HSE06 hybrid DFT gives a (110) surface slab of Ni4 Zn1 (thickness ≈ 12 Å, indexed as {210} in the underlying cubic cell) a total magnetic moment per atom of 0.60 μB per atom. r2SCAN meta-GGA gives Co1 Mo4 Nb5 (110) (P4/mmm) (9.0 Å thick film) a total magnetic moment per atom of 0.16 μB per atom. r2SCAN meta-GGA gives the (11-20) surface of Co4PdNi (P-6m2) (5.1 Å film) a total magnetic moment per atom of 1.48 μB per atom. GGA-PBEsol gives a (11-20) film of BaSrCuGe (about 9 Å thick (on the ordered crystal's own axes), with Li for the outermost Ba) (remark: doubtful) a total magnetic moment per atom of 0.03 μB per atom. r2SCAN+SOC predicts that the (110) surface of NiO2F (C2221) (4.0 Å film) has a total magnetic moment per atom of 0.25 μB per atom. r2SCAN meta-GGA gives Nb3Co4Ag (C2/m) a total magnetic moment per atom of 0.52 μB per atom. vdW-DF-C09 gives rhombohedral chromic chloride a total magnetic moment per atom of 0.75 μB per atom. In the lab, it shows a saturation moment per atom of 0.72 μB (in a saturating field, magnetometry). HSE06 hybrid DFT gives Al2 Ce1 Zn2 (I4/mmm) a total magnetic moment per atom of 0.20 μB per atom.